Simulation summary

HSE06 hybrid DFT gives Ta2Li in P2_1/m (remark: without LO-TO splitting) a maximum zone-center phonon frequency (no LO-TO splitting) of 387 cm-1. r2SCAN meta-GGA predicts that ZrTiPt2Si2 in P-4m2 (-2.4% biaxial strain in the (100) plane, other dimensions held) (remark: without LO-TO splitting) has a maximum zone-center phonon frequency (no LO-TO splitting) of 388 cm-1. PET-OMAD-S (machine-learned potential) gives Hf2VMo2 in R-3m (+3.6% uniaxial strain along [11-20]) (remark: without LO-TO splitting) a maximum zone-center phonon frequency (no LO-TO splitting) of 223 cm-1. SevenNet-0 (machine-learned potential) gives Li3PO4 in I-42m (remark: without LO-TO splitting) a maximum zone-center phonon frequency (no LO-TO splitting) of 954 cm-1. Experimentally, Li3PO4 (Pnma) has a highest zone-centre phonon of 1153 cm⁻¹ (powder, infrared absorption). HSE06 hybrid DFT gives VRuAgZn in F-43m (remark: without LO-TO splitting) a maximum zone-center phonon frequency (no LO-TO splitting) of 214 cm-1. HSE06 hybrid DFT gives MgSiPSb in I2_12_12_1 (remark: without LO-TO splitting) a maximum zone-center phonon frequency (no LO-TO splitting) of 449 cm-1. PET-OMat-S (machine-learned potential) predicts that ZrNbGe2Sb2 in P4mm (remark: without LO-TO splitting) has a maximum zone-center phonon frequency (no LO-TO splitting) of 229 cm-1. DFT (PBEsol) gives Sc2ZrS4 in Cmmm (remark: without LO-TO splitting) a maximum zone-center phonon frequency (no LO-TO splitting) of 349 cm-1.